Calculated properties

formula & symmetry & case & method & remark & net magnetic moment [μB per atom] & experiment \\
\hline
NaTbO2 & I41/amd & +0.5% biaxial strain in the (001) plane & r2SCAN meta-GGA & - & 1.50 & - \\
Fe$_{2}$GdSi$_{2}$ & I4/mmm & - & PBEsol+U & - & 0.00 & - \\
KFe2IO6 & R3 & - & r2SCAN meta-GGA & - & 0.00 & - \\
NiPt & R-3m & - & PBEsol+SOC & - & 0.48 & Ni0.5Pt0.5 (alloy, Fm-3m): saturation moment per atom 0.22 μB (average moment per atom) \\
hexagonal iron germanide & - & - & LAK & - & 1.20 & FeGe (cubic B20, P213): saturation moment per atom 0.5 μB \\
Zn$_{3}$Ni$_{3}$Si & R-3m & in the Ni$_{3}$Zn$_{3}$Ga lattice & DFT (PBEsol) & - & 0.00 & - \\
Ir$_{3}$Fe & R-3m & - & r2SCAN meta-GGA & doubtful: two programs disagree under PBEsol & 0.92 & - \\
Mn2CoAl & F-43m & +1.5% biaxial strain in the (110) plane & rev-vdW-DF2 & - & 1.78 & unstrained Mn2CoAl (F-43m): saturation moment per atom 0.5 μB (polycrystal, 5 K, SQUID magnetometry) \\